How well do first-principles methods describe NbCl5 (C2/m)?

### Density
| source | value | notes |
|---|---|---|
| r2SCAN+rVV10 | 2.88 g/cm³ | calculated |
| lab | 2.75 g/cm³ | 298 K |

### Volume
| source | value | notes |
|---|---|---|
| r2SCAN+rVV10 | 25.97 Å³/atom | calculated |
| lab | 26.79 Å³/atom | diffraction |
| lab | 26.88 Å³/atom | diffraction |

### Formation energy
| source | value | notes |
|---|---|---|
| r2SCAN+rVV10 | -1.579 eV/atom | calculated |
| lab | -797.5 kJ/mol, or -1.378 eV/atom | formation enthalpy, monoclinic, 298 K |
| lab | -797.1 kJ/mol, or -1.377 eV/atom | formation enthalpy, 298 K |
| lab | -797 kJ/mol, or -1.38 eV/atom | formation enthalpy, monoclinic, 298 K |

### Band gap
| source | value | notes |
|---|---|---|
| r2SCAN+rVV10 | 2.45 eV | calculated |
| HSE06 | 3.30 eV | calculated |
| G0W0 with spin-orbit coupling | 4.19 eV | calculated |
| lab | 2.7 eV | - |